DFT results

At the r2SCAN level, Pd2La2AsP [#187] shows a theoretical density of 7.57 g cm⁻³, an energy above the convex hull of competing phases of 7 meV per atom, a cohesive energy E_c of 5.13 eV per atom and a DOS at E_F of 0.14 per eV per atom.
At the r2SCAN level, NiLaGe [#109] shows a magnetic moment per atom of 0.00 μB per atom.
According to r2SCAN, Cu2SbAsS4 [P21/c] has a magnetic moment per atom of 0.00 μB per atom.
At the r2SCAN+rVV10 level, TlF [#216] shows a theoretical band gap E_g of 3.15 eV.
According to r2SCAN+rVV10, PtRb2I6 [#87] has an average volume per atom of 38.5 Å³/atom. Experiment gives PtRb2I6 (Fm-3m) a volume of 39.20 Å³/atom (diffraction).
At the r2SCAN level, BaCs3F5 [#187] shows an ε_∞ of 2.33, a frequency of the lowest-lying optical mode of 36 cm^-1 and a frequency of the highest phonon mode of 365 cm^-1.
According to r2SCAN, BeW2B [#38] has a theoretical density of 14.91 g cm⁻³, an energy above the convex hull of competing phases of -52 meV per atom, a cohesive energy E_c of 6.86 eV per atom and a DOS at E_F of 0.37 per eV per atom.
At the r2SCAN level, Lu2IrPd [I4/mmm] shows a phonon-limited resistivity at 300 K along the most conductive direction (r2SCAN) of 6.31 μΩ-cm, a resistivity anisotropy ρ_max/ρ_min (r2SCAN) of 1.03, a phonon-limited resistivity at 77 K from the Ziman formula (r2SCAN) of 1.33 μΩ-cm, a temperature coefficient of the phonon-limited resistivity at 300 K in r2SCAN of 0.344 % per K, a Drude relaxation time at 300 K (r2SCAN) of 26.0 fs and a ħω_p (r²SCAN) of 5.41 eV.
According to r2SCAN, NbTa [#65] has an E_form of 0.00 eV per atom.
According to r2SCAN, ReTaS [#129] has a magnetic moment per atom of 0.00 μB per atom.
According to HSE06, Bi3LaO4S2 [#38] has a theoretical band gap E_g of 2.69 eV.
At the HSE06, of the electrons alone, at long wavelengths level, AuNaO2 [#12] shows a birefringence Δn of 0.787 and an index of refraction of 2.011.
At the r2SCAN level, TiZnNa2O4 [#7] shows a magnetic moment per atom of 0.00 μB per atom.
According to HSE06, SiC [#194] has a theoretical band gap E_g of 1.72 eV. Experiment gives SiC (phase not stated) a band gap of 3.26 eV.
According to r2SCAN with spin-orbit coupling, CH3NH3SnI3 [R3m] has a r²SCAN spin-splitting energy ΔE at the VBM of 2 meV, a Rashba parameter at the VBM (r2SCAN) of 0.46 eV Å, a r²SCAN VB-edge uniaxial spin fraction of 50 %, an overall single-axis fraction of the VBM spin texture (r2SCAN) of 50 % and an energy of the split-off conduction band above the conduction band edge with the r²SCAN meta-GGA of 0.451 eV.
According to r2SCAN+rVV10, BSeBr [#62] has an E_form of -0.30 eV per atom.
According to HSE06, RbAsF6 [R-3] has a theoretical band gap E_g of 8.33 eV.
At the PBEsol level, RhCoCu2O4 [#12] shows an ε_s of 16.0.
At the a learned potential, quasi-harmonic to first order, on a structure that the potential relaxed and DFT didn't level, PbIn3Pd2 [#51] shows a MLIP-predicted c-axis CTE at 300 K of 14.6 ppm/K.
At the rev-vdW-DF2 level, RbCs2Cl2 [#166] shows an average volume per atom of 50.2 Å³/atom.
At the PBEsol level, ScNiAl2 [Cmcm] shows an intrinsic resistivity at 300 K of 18.7 μΩ-cm.
At the r2SCAN level, Cu2La2NaBr2 [#187] shows a magnetic moment per atom of 0.00 μB per atom.
At the PBEsol level, Au2SrSi2 [#129] shows a logarithmic average phonon frequency ω_log of 12.4 meV, a defect-free London length λ_L of 46 nm, a ξ_0 (clean limit) of 917 nm and a λ_ep⟨(ħω)²⟩ of 186 meV².
At the PBEsol level, PdRhSrH3 [#107] shows an average volume per atom of 11.2 Å³/atom.